Within AFQMC, AlN (Fmm2) is found to have a cohesive energy of 5.309 eV/atom. Experiment gives AlN (P63mc) a cohesive energy of 267 kcal/mol.

Within MACE-MPA-0 (machine-learned potential), rhombohedral PbB2ZrO6 (R-3) is found to have a shear modulus (Hill average) of 42.89 GPa, a Young's modulus (Hill average) of 112.9 GPa, an elastic constant C11 of 211.1 GPa, an elastic constant C12 of 77.69 GPa, an elastic constant C13 of 72.90 GPa and an elastic constant C33 of 106.2 GPa.

Within WC, cubic VO2 (Fm-3m) is found to have a net moment of 0.33 μB per atom.

Within GGA-PBEsol, tetragonal AlAg2BaS4 (I-42m) is found to have a density of states within about 0.2 eV of the Fermi level of 0.372 states/eV per atom.

cubic Mo3Al (Fm-3m) was studied in SCAN, where its calculated band gap equals 0.00 eV. In experiments on Mo3Al (Pm-3n), the band gap is 0 eV (a metal, no gap).

Ba5BiPO2 (Cm) was studied in LAK, where its calculated smallest direct gap equals 1.423 eV.

Within r²SCAN, rhombohedral Cu3Ni3Sc2 (R32) is found to have a density of 7.040 g/cm³, a mean distance to the nearest neighbour of 2.470 Å, a lattice constant a of 7.076 Å, a lattice constant c of 7.450 Å and a mean distance from the Sc site to its 12 nearest neighbours of 2.704 Å.

NiTe2 (Pa-3) (on the lattice of PdTe2) was studied in r²SCAN, where its mean distance to the nearest neighbour equals 2.763 Å and its mean distance from the Ni site to its 6 nearest neighbours equals 2.763 Å.

L12 Al3U was studied in r²SCAN (remark: not the ground state; doubtful), where its mean Fermi velocity equals 3.959 10⁵ m/s.

trigonal InCdKCl6 (P312) (in the unit cell of RbCdInCl6) was studied in r²SCAN, where its calculated smallest direct gap equals 4.206 eV.

Mo2C (Pbcn) (+1.5% biaxial strain in the (100) plane, other dimensions held) was studied in HSE, where its density of states within about 0.4 eV of the Fermi level equals 0.430 states/eV per atom, its energy relative to the unstrained cell equals 12.14 meV/atom and its mean in-plane stress, positive in tension equals 10.32 GPa.

monoclinic La4GeAsSe2 (P2/m) was studied in HSE (remark: doubtful: it includes the strain energy of another functional's geometry), where its energy of formation equals -1.88 eV per atom.

Within DD-r2SCANH, cubic Nb3Ba4LiO12 (Im-3m) is found to have an onset of strong absorption (10 per μm) of 4.872 eV, a reflectance at 589 nm of 13.09 %, a refractive index at 589 nm of 2.134, an extinction coefficient at 589 nm of 0.000, a refractive index at 193 nm of 2.437 and an extinction coefficient at 193 nm of 0.689.

Within HSE, monoclinic In6O3N2 (C2/m) is found to have an energy of formation of -0.27 eV per atom.

Within BEEF-vdW, tetragonal RuNi2Pt12 (I4/m) is found to have a net moment of 0.24 μB per atom.

tetragonal MoNa3O4 (I-42m) was studied in LAK (remark: doubtful: it includes the strain energy of another functional's geometry), where its energy of formation equals -2.11 eV per atom.

Within r²SCAN, BaAgPO4 (P-42c) is found to have a calculated band gap of 2.69 eV.

Within PBEsol+DMFT, tetragonal SnNi5Mg (P4/mmm) is found to have a largest lasting moment of a d shell in the paramagnet of 0.180 μB, a largest instantaneous moment of a d shell of 0.966 μB and a mass enhancement of the quasiparticles of 1.700.

Within MACE-MPA-0+D3(BJ) (machine-learned potential), rhombohedral TiRuBi2O6 (R-3m) is found to have a volume of 12.8 Å³ per atom.

Within PET-OMat-S+D3(BJ) (machine-learned potential), monoclinic Al3GaInY2P7 (Cm) is found to have a lowest optical phonon at the zone centre (negative if imaginary) of 17.49 cm⁻¹.

Within r²SCAN, rhombohedral Zn2Mn3Y3N2 (R-3m) is found to have a calculated band gap of 0.00 eV.

Nb3Mn (P4/nmm) was studied in PET-OMat-S (machine-learned potential) (remark: not the ground state), where its lowest optical phonon at the zone centre (negative if imaginary) equals 15.97 cm⁻¹.

Within MACE-MPA-0 (machine-learned potential), Sn2Ge2As3P (C2) (remark: without LO-TO splitting) is found to have a top optical phonon of 258 cm⁻¹.

Within GGA-PBEsol, rhombohedral ordered Hg0.5Mg0.5S (R3m) is found to have a volume of 24.0 Å³ per atom.